[PBEsol] Ba2Ga7Sn (P-4m2, #115): formation energy per atom = -0.5 eV/atom
[SCAN+rVV10] ordered Mg0.5Zn0.5S0.75Se0.25 (R3m, #160) (remark: doubtful: it includes the strain energy of another functional's geometry): formation energy per atom = -1.2 eV/atom
[PBEsol] Be2SbN3 (Cmc21, #36): m_h* (harmonic average over directions) = 0.543 m₀
[r2SCAN] YWO4 (I41/a), at 9 GPa: volume per atom = 12 Å3/atom
[optB88-vdW] TiTe (P-6m2, #187): volume per atom = 21 Å3/atom [experimental value: TiTe (P63/mmc): volume = 20.34 Å³/atom (diffraction)]
[LDA] Ni9ZnSb2 (P4/mmm, #123): density of states within about 0.4 eV of the Fermi energy = 0.829 states/eV per atom, largest local spin magnetic moment μ_spin = 0.011 Bohr magnetons
[rev-vdW-DF2] Li2PdSe2 (Cmc21, #36): m_e* = 0.49 m₀
[MACE-MPA-0 (machine-learned potential)] Cu2ZnSiS2Se2 (Fmm2, #42): formation energy per atom = -0.5 eV/atom
[LDA] Ti3TaRu3Co (P4mm, #99) (remark: doubtful; without LO-TO splitting): maximum zone-center phonon frequency (no LO-TO splitting) = 359 1/cm
[PBEsol] FeIn2SnO6 (R-3), spins alternating (10-11) planes: density of states within about 0.4 eV of the Fermi energy = 0.405 states/eV per atom, largest local spin magnetic moment μ_spin = 3.563 Bohr magnetons, energy relative to the ferromagnetically initialized state = 25.95 meV per Fe atom
[PBEsol] KSnAs (P63mc), -2% biaxial strain in the (10-10) plane: m_h* (harmonic average over directions) = 0.299 m₀, strain-induced change in total energy = 4.425 meV per atom, average in-plane stress (tensile positive) = -1.162 GPa
[vdW-DF] FeNi3Ag (Cmcm, #63): computed band gap = 0.0 eV
[PET-OMat-S (machine-learned potential)] In2Ni3As (R-3m, #166): polycrystalline shear modulus in the Voigt-Reuss-Hill approximation = 18.40 GPa, E_VRH = 52.37 GPa, stiffness matrix element C11 = 136.9 GPa, stiffness matrix element C12 = 97.24 GPa, stiffness matrix element C13 = 86.42 GPa, stiffness matrix element C33 = 221.7 GPa
[PBEsol] Zr3Pd3Al2Ga (Ama2): ΔE relative to the Amm2 ordered structure (33% unlike pairs) = 2.186 meV per atom
[BEEF-vdW] V5Se4 (I4/m, #87): density of states within about 0.2 eV of the Fermi energy = 0.766 states/eV per atom
[LDA] Y2Hf2Ir3 (R-3m, #166) (remark: doubtful: it includes the strain energy of another functional's geometry): formation energy per atom = -0.9 eV/atom
[r2SCANh] Ca3V2O8 (C2, #5): computed direct gap E_g,dir = 4.931 eV [experimental value: Ca3V2O8 (R3c): band gap = 3.55 eV (powder, UV-vis diffuse reflectance)]
[PBEsol] TiNbRh6In4 (Cmmm): density of states within about 0.4 eV of the Fermi energy = 0.677 states/eV per atom
[TPSS] BeZn3Te3S (R3m) (remark: doubtful: it includes the strain energy of another functional's geometry): formation energy per atom = -0.4 eV/atom
[r2SCAN+rVV10] SrNiIn (Pnma, #62): formation energy per atom = -0.3 eV/atom
[r2SCAN] RbCaLuF6 (P-6): formation energy per atom = -4.0 eV/atom
[SevenNet-l3i5 (machine-learned potential)] Sc2Pt8P (P4/mmm, #123) (remark: without LO-TO splitting): maximum zone-center phonon frequency (no LO-TO splitting) = 302 1/cm
[mBJ] 2H-CuGaO2 (P63/mmc, #194), +2% uniaxial strain along [0001]: m_e* = 0.55 m₀
[r2SCAN] LaAuS2 (Pc, #7): m_e* = 0.55 m₀
[r2SCAN] CsRbLi2SnO4 (P-1, #2) (remark: doubtful): m_h* (harmonic average over directions) = 6.157 m₀
[WC] chalcopyrite AgGaS2 (I-42d, #122), +3.6% biaxial strain in the (100) plane: median energy of optical excitations = 4.859 eV
[r2SCAN] Cu3Ta13 (Amm2), on the lattice of Cu3Mo13: average nearest-neighbor distance = 2.636 Å, average distance from the Ta site to its first coordination shell = 2.821 Å
[r2SCAN] LiGa3As2Se2 (P-4m2, #115): formation energy per atom = -0.7 eV/atom
[PET-OMat-S+D3(BJ) (machine-learned potential)] C3H6N8 (P-1, #2), +2% biaxial strain in the (001) plane: strain-induced change in total energy = 1.000 meV per atom, average in-plane stress (tensile positive) = 0.751 GPa
[r2SCAN] Cu8AgAu (P2/m): volume per atom = 13 Å3/atom
[HSE06] CrB-type YGe: volume per atom = 23 Å3/atom
[HSE06] Au8Sn3 (C2/m, #12): density of states within about 0.4 eV of the Fermi energy = 0.273 states/eV per atom